Simulation summary

When Sc3SeTe2 [P-3m1] (-1.5% uniaxial strain along [0001]) is calculated with DFT-r2SCAN, the wavenumber of the lowest-lying optical phonon at the Brillouin zone centre (negative if imaginary) is 97.92 cm^-1.
We ran rVV10 on CaCu2Sn2 intermetallic [C2/m] and found that its formation enthalpy is -0.3 eV per atom.
We ran TPSSh on the sodium indium gallium telluride Na2InGaTe4 [I-42m] and found that its atomic volume is 37 Å³ per atom.
We ran DFT-PBEsol on Ta2Ni3Ir intermetallic [R-3m] and found that its wavenumber of the lowest-lying optical phonon at the Brillouin zone centre (negative if imaginary) is -26.11 cm^-1.
When BaGeMgSe4 [P4/nbm] is calculated with DFT-PBEsol, the theoretical band gap E_g is 1.6 eV.
We ran DFT-HSE06 on ordered Mo0.75W0.25O3 [P1] (+1.5% biaxial strain in the (001) plane) and found that its atomic volume is 14 Å³ per atom.
When ZnAl2O4 [Cmcm] is calculated with DFT-r2SCAN, the formation enthalpy is -2.7 eV per atom. Experiment gives ZnAl2O4 (cubic, Fd-3m) a formation enthalpy of -2067 kJ/mol, or -3.06 eV/atom.
We ran MN12-L on NbRh2Al intermetallic [P4/mmm] (on the lattice of MoRh2Al) and found that its DOS within ~0.2 eV of E_F is 0.481 states/eV per atom and its avg. Fermi velocity v_F is 6.451 10⁵ m/s.
When Y4AgZn intermetallic [P4/mmm] is calculated with DFT-PBEsol, the electrical resistivity at 300 K is 119 μΩ-cm.
When ferrous sulfide (FeS) [P63/mmc] is calculated with AM05, the formation enthalpy is -0.3 eV per atom. In experiments on FeS (phase not stated), the formation enthalpy is -100.1 kJ/mol, or -0.5187 eV/atom (298 K).
When YCuZnAl2 intermetallic [I4mm] is calculated with PET-MAD-S 1.6 (machine-learned potential), the Voigt–Reuss–Hill shear modulus is 48.46 GPa, the Young's modulus E in the Hill approximation is 122.3 GPa, the single-crystal elastic constant C11 is 151.0 GPa, the single-crystal elastic constant C12 is 32.32 GPa, the single-crystal elastic constant C13 is 69.99 GPa and the single-crystal elastic constant C33 is 124.9 GPa.
When Zr2MoRu intermetallic [Fm-3m] is calculated with DFT (LDA), the DOS within ~0.2 eV of E_F is 1.031 states/eV per atom and the avg. Fermi velocity v_F is 4.656 10⁵ m/s.
We ran DFT-r2SCAN on HgSeTeZn [P3m1] (-1.5% biaxial strain in the (001) plane) and found that its total energy per atom referenced to zero strain is 3.642 meV atom⁻¹ and its average of the two in-plane principal stresses (tension taken as positive) is -1.354 GPa.
We ran DFT-r2SCAN on the rubidium lanthanum selenide RbLaSe2 [P-3m1] and found that its atomic volume is 35 Å³ per atom. Experiment gives RbLaSe2 (R-3m) a volume of 33.60 Å³/atom (153 K, diffraction).
When SSbV2 [R3m] is calculated with DFT-PBEsol, the ⟨ρλ⟩ (orientational average) is 10.07 10⁻¹⁶ Ω m², the basal-plane ρλ is 8.197 10⁻¹⁶ Ω m², the c-axis resistivity scaling figure of merit (ρ_0λ) is 18.53 10⁻¹⁶ Ω m², the isotropic Poisson ratio (VRH) is 0.357, the polycrystalline longitudinal elastic wave velocity v_l is 5.359 km s⁻¹ and the polycrystalline shear wave velocity is 2.530 km s⁻¹.
When Hf2Cr3Mn [R-3m] is calculated with MACE-MPA-0 (machine-learned potential), the formation enthalpy is -0.2 eV per atom.
We ran r2SCAN-L on ordered Mo2Si0.25Ge0.75 [P422] and found that its formation enthalpy is 0.0 eV per atom.
When RuRhP [F-43m] is calculated with optB88-vdW, the atomic volume is 14 Å³ per atom.
When Ba4BiO8Sb [Cmmm] is calculated with BEEF-vdW, the electron effective mass m* is 0.49 mₑ.
We ran DFT-PBEsol on tantalum disilicide (TaSi2) [Fddd] and found that its DOS within ~0.4 eV of E_F is 0.305 states/eV per atom and its maximum phonon frequency at Γ (simulation cell) is 420.0 cm^-1.
When the scandium indium aluminum nitride ScInAl2N4 [R-3m] (-3.6% biaxial strain in the (0001) plane, other dimensions held) is calculated with DFT-PBEsol, the total energy per atom referenced to zero strain is 51.82 meV atom⁻¹ and the average of the two in-plane principal stresses (tension taken as positive) is -24.40 GPa.
When t-selenium (+3% biaxial strain in the (0001) plane) is calculated with r2SCAN+rVV10, the total energy per atom referenced to zero strain is 2.378 meV atom⁻¹ and the average of the two in-plane principal stresses (tension taken as positive) is 0.546 GPa.
We ran rMS-RPBEl on YCo4Ga intermetallic [F-43m] (-1% uniaxial strain along [001]) and found that its magnetic moment is 0.7 Bohr magnetons per atom. Measurements on unstrained YCo4Ga (alloy, P6/mmm) find a saturation moment per atom of 0.7167 μB (4 K, magnetisation to 9 T).
When As2Ga4PSb [I-4] (-3% uniaxial strain along [110]) is calculated with DFT-PBEsol, the total energy per atom referenced to zero strain is 7.516 meV atom⁻¹ and the axial stress under uniaxial loading (tensile positive) is -3.494 GPa.